Simulation summary

We ran r2SCAN meta-GGA on AuPb<sub>2</sub>Sn<sub>2</sub> [No. 37] and found that its atomic volume is 27.4 Å³/atom.
We ran PBEsol+U on LaAgTi2O6 [P4/mmm] and found that its atomic volume is 11.8 Å³/atom.
When L12 MnNi3 [Pm-3m] is calculated with WC, the atomic volume is 10.8 Å³/atom. Experimentally, it has a volume of 11.60 Å³/atom (diffraction).
When CuCd [No. 221] is calculated with DFT (PBEsol), the atomic volume is 15.3 Å³/atom.
We ran PBE+D3(BJ) on WMoSe<sub>4</sub> [No. 59] and found that its atomic volume is 19.8 Å³/atom.
We ran MACE-MPA-0+D3(BJ) (machine-learned potential) on BaSrTi<sub>2</sub>O<sub>6</sub> (BST50) [No. 44] and found that its atomic volume is 12.6 Å³/atom.
When Sb<sub>2</sub>AsPO<sub>10</sub> [No. 5] is calculated with DFT (PBE), the atomic volume is 13.5 Å³/atom.
When GeSb<sub>2</sub>Te<sub>4</sub> (GST124) [No. 166] (ε_[1-100] = -0.75%, uniaxial) is calculated with DFT-LDA, the atomic volume is 28.7 Å³/atom.
When Ta<sub>4</sub>Co<sub>6</sub>RhCu [No. 8] is calculated with SevenNet-l3i5 (machine-learned potential), the atomic volume is 13.2 Å³/atom.
We ran PET-OMat-S (machine-learned potential) on Pb2HgSeTe2 [I4mm] and found that its atomic volume is 32.4 Å³/atom.
When SrCaO<sub>2</sub> [No. 187] is calculated with MACE-MPA-0 (machine-learned potential), the atomic volume is 15.9 Å³/atom.
When CrCo<sub>2</sub>BSi [No. 63] is calculated with DFT (PBE), the atomic volume is 10.3 Å³/atom.
When In<sub>2</sub>GaAlO<sub>6</sub> [No. 8] (ε_[010] = +0.75%, uniaxial) is calculated with DFT-LDA, the atomic volume is 11.0 Å³/atom.
We ran PET-OMat-S (machine-learned potential) on HfVTi2O8 [P422] and found that its atomic volume is 10.1 Å³/atom.
We ran DFT (PBEsol) on Mg<sub>10</sub>AlAs [No. 38] and found that its atomic volume is 21.2 Å³/atom.
We ran SevenNet-l3i5 (machine-learned potential) on CoCuAl5 [Cm] and found that its atomic volume is 14.3 Å³/atom.
When AuBS2 [I-42d] is calculated with DFT (PBE), the atomic volume is 16.2 Å³/atom.
We ran PET-OMat-S (machine-learned potential) on Sc<sub>4</sub>InAl<sub>2</sub>N<sub>7</sub> [No. 160] (ε_[1-100] = +1.5%, uniaxial) and found that its atomic volume is 10.9 Å³/atom.
We ran DFT-LDA on Ge<sub>5</sub>Si<sub>6</sub>C<sub>5</sub> [No. 8] (pressurized to 8 GPa) and found that its atomic volume is 13.3 Å³/atom.
When In<sub>2</sub>AlAsSb<sub>2</sub> [No. 44] is calculated with DFT-LDA, the atomic volume is 29.2 Å³/atom.
We ran PET-MAD-S 1.6 (machine-learned potential) on CuPt-ordered In2PAs [R3m] and found that its atomic volume is 27.0 Å³/atom.
We ran optB88-vdW on NbSTe [No. 160] and found that its atomic volume is 23.9 Å³/atom.
When Ti<sub>2</sub>NbTa<sub>2</sub>C<sub>5</sub> [No. 160] (ε_[0001] = -1.5%, uniaxial) is calculated with DFT (PBEsol), the atomic volume is 10.5 Å³/atom.
We ran PET-OMat-S+D3(BJ) (machine-learned potential) on CuAlCl<sub>2</sub>Br<sub>2</sub> [No. 8] and found that its atomic volume is 23.0 Å³/atom.